GaAlAs2 in P3m1, constrained to the GaAlP2 lattice
functional: GGA-PBEsol
remark: doubtful
static dielectric constant: 11.9

TlAl2CAs in P4mm, under biaxial strain of +3% in the (001) plane, other dimensions fixed
functional: revTPSS
computed smallest direct gap: 0.811 eV

SrTiO3 in P4mm, under 1.5 GPa
functional: rigid-ion Morse (force field)
volume: 12.0 Å³ per atom
experiment: SrTiO3 (Pm-3m) at ambient pressure: volume 11.85 Å³/atom (diffraction)

Al3SbAs2 in P3m1
functional: PET-OMAD-S (machine-learned potential)
bulk modulus: 61 GPa

H4NF in P6_3mc, (0001) plane strained biaxially by +1%
functional: r²SCAN
mean electron effective mass: 0.63 electron masses

BiScO3 in R3c
functional: WC
remark: doubtful: it includes the strain energy of another functional's geometry
formation energy: -2.42 eV per atom

In4PAs3 in Pmm2, (001) plane strained biaxially by +1.2%
functional: GGA-PBE
energy relative to the unstrained cell: 1.557 meV/atom
mean in-plane stress, positive in tension: 0.758 GPa

Ge3SiC in R3m, under uniaxial strain of -2% in the [0001] direction
functional: PET-OMat-S (machine-learned potential)
volume: 18.1 Å³ per atom

GaAl3N4 in P-43m, under 8 GPa
functional: GGA-PBEsol
static dielectric constant: 8.5

LaBiAl2O6 in I-42m, under 1.5 GPa
functional: GGA-PBE
lattice constant a: 5.357 Å
lattice constant c: 7.667 Å
density: 7.514 g/cm³
mean distance to the nearest neighbour: 2.032 Å
mean distance from the Bi site to its 4 nearest neighbours: 2.470 Å

HgCd2Zn2S5 in R3m
functional: GGA-PBEsol
volume: 22.9 Å³ per atom

BSb, freestanding sheet
functional: r²SCAN
ionization potential: 4.66 eV

ReSSe, sheet
functional: SevenNet-l3i5 (machine-learned potential)
mean in-plane Young's modulus of the sheet: 37.54 N/m

rock-salt PbSe, R3m symmetry prior to optimization
functional: rVV10
volume: 30.4 Å³ per atom
experiment: volume 28.71 Å³/atom (diffraction)

Sr6SiGeO2 in Pmma, (001) plane strained biaxially by +0.8%
functional: GGA-PBE
volume: 26.6 Å³ per atom

rock-salt ZnTe in Fm-3m
functional: GGA-PBEsol
density of states within about 0.2 eV of the Fermi level: 0.492 states/eV per atom
mean Fermi velocity: 6.647 10⁵ m/s

MgZnSn4O10 in Amm2, (001) plane strained biaxially by +1%
functional: r²SCAN
energy relative to the unstrained cell: 2.024 meV/atom
mean in-plane stress, positive in tension: 2.689 GPa

SnTi2SiO8 in Cmm2
functional: r2SCAN+rVV10
hole mass (harmonic mean over directions): 1.708 m_e

BaPbHf2O6 in Pmm2, under uniaxial strain of +1.6% in the [001] direction
functional: GGA-PBEsol
volume: 14.3 Å³ per atom

MgZnSe2 in P4/mmm
functional: PET-OMAD-S (machine-learned potential)
lowest optical phonon at the zone centre (negative if imaginary): 24.00 cm⁻¹

Sr4MoMn3O12 in P4/mmm
functional: PBE+U
net magnetic moment: 0.55 μB per atom

ScInN2 in R-3m, (0001) plane strained biaxially by -1%
functional: GGA-PBE
static dielectric constant: 44.4

CrNiSe2 in P-3m1
functional: MACE-MPA-0 (machine-learned potential)
lowest optical phonon at the zone centre (negative if imaginary): 28.97 cm⁻¹

rhombohedral BiFeO3 in R3c, +3% biaxial strain in the (0001) plane
functional: PBE+U
net magnetic moment: 0.00 μB per atom
experiment: BiFeO3 (perovskite): saturation moment per atom 0.01 μB (in a saturating field, 5 K, weak ferromagnetism of canted antiferromagnet, epitaxial film, SQUID magnetometry)